Calculated properties

When CdZnS<sub>2</sub> (P3m1, trigonal) is calculated with PET-MAD-S 1.6 (machine-learned potential), the formation energy per atom is -0.90 eV/atom.

We ran Stillinger-Weber (force field) on CdHgZn<sub>3</sub>S<sub>5</sub> (R3m, rhombohedral) (-2.25% biaxial strain in the (11-20) plane) and found that its V/N is 21.2 Å³ per atom.

We ran PBEsol on BaSrNbZrO<sub>6</sub> (Pmmm, orthorhombic) (remark: without LO-TO splitting) and found that its highest Γ-point phonon frequency is 742 cm^-1.

When titanium(IV) oxide-II (-1.5% biaxial strain in the (100) plane) is calculated with PBE, the length of lattice vector a is 4.653 Å, the b is 5.492 Å, the unit-cell edge length c is 4.857 Å, the density is 4.275 g/cm^3, the average nearest-neighbor distance ⟨d<sub>NN</sub>⟩ is 1.877 Å and the shortest O–X distance (X in the first shell) is 1.877 Å. Experimentally, TiO2 (Pbcn) has a = 4.531, b = 5.501, c = 4.906 Å (powder, on the paper's own axes). Experimentally, unstrained TiO2 (α-PbO2 type, Pbcn) has a density of 4350 kg/m³ (theoretical density from unit cell).

When ZrTaTi<sub>2</sub>Si<sub>4</sub> (Pmmm, orthorhombic) (-3.6% biaxial strain in the (100) plane) is calculated with PBEsol, the length of lattice vector a is 3.797 Å, the b is 4.274 Å, the unit-cell edge length c is 7.313 Å, the density is 6.720 g/cm^3, the average nearest-neighbor distance ⟨d<sub>NN</sub>⟩ is 2.622 Å and the shortest Zr–X distance (X in the first shell) is 2.662 Å.

When B2 AlRu (-3% uniaxial strain along [111]) is calculated with PBE, the density of electronic states g(E) within roughly 0.2 eV on either side of the Fermi level is 0.794 states/eV per atom, the average v<sub>F</sub> is 5.509 10⁵ m/s, the energy difference ΔE with respect to the unstrained lattice is 13.55 meV atom⁻¹ and the uniaxial stress σ (positive in tension) is -11.02 GPa.

When Pb<sub>2</sub>TiSnO<sub>6</sub> (Pmm2, orthorhombic) is calculated with MACE-MPA-0 (machine-learned potential), the lowest zone-centre optic mode frequency (negative when imaginary) is -40.92 cm^-1.

We ran PBE+D3(BJ) on AlBNAs (P-6m2, hexagonal) and found that its lowest zone-centre optic mode frequency (negative when imaginary) is -55.29 cm^-1.